Mg6TiO8 in #225 was studied in hybrid DFT (HSE06), where its calculated least direct gap equals 5.59 eV, its density equals 3.57 g/cm³ and its energy above competing phases equals 29 meV/atom.
CuInSiS4 in #82 was studied in hybrid DFT (HSE06), where its calculated least direct gap equals 2.37 eV and its calculated band gap with spin-orbit coupling equals 2.23 eV.
lead dioxide in #164 was studied in hybrid DFT (HSE06), where its calculated least direct gap equals 1.48 eV.
antimony triazide in #2 was studied in hybrid DFT (HSE06), where its calculated least direct gap equals 3.32 eV and its calculated band gap with spin-orbit coupling equals 3.22 eV.
Within hybrid DFT (HSE06), Ba2In2O5 in Ima2 is found to have a calculated least direct gap of 2.19 eV and a calculated band gap with spin-orbit coupling of 2.19 eV. When it is measured, the optical gap is 2.94 eV (at an unstated temperature, by diffuse reflectance spectroscopy, on a polycrystal).
MgSc4Al6O16 in #12 was studied in PBE0, where its calculated least direct gap equals 6.95 eV, its density equals 3.42 g/cm³ and its energy above competing phases equals 35 meV/atom.
PbBiAlTiO6 in #84 was studied in DFT-PBEsol, where its calculated least direct gap equals 2.40 eV.
Within hybrid DFT (HSE06), Y2BiGaO7 in #74 is found to have a calculated least direct gap of 2.35 eV.
SrAcMgAsO6 in #129 was studied in hybrid DFT (HSE06), where its calculated least direct gap equals 4.74 eV and its calculated band gap with spin-orbit coupling equals 4.74 eV.
Within hybrid DFT (HSE06), double perovskite Sr2SmSbO6 (remark: 4f levels left out) is found to have a calculated least direct gap of 5.75 eV and a calculated band gap with spin-orbit coupling of 5.62 eV.
Within hybrid DFT (HSE06), VO2(IO3) in Pc is found to have a calculated least direct gap of 3.73 eV.
Within hybrid DFT (HSE06), BiInS3 in #62 is found to have a calculated least direct gap of 1.69 eV and a calculated band gap with spin-orbit coupling of 1.38 eV. In experiments on BiInS3 (Pnma), the band gap is 1.3 eV (film, 500 nm, optical absorption).